Benchmark for C3H10BF4N (P21/m)

Volume
- calculated, r2SCAN+rVV10: 8.26 Å³/atom
- lab: 8.81 Å³/atom (100 K, diffraction)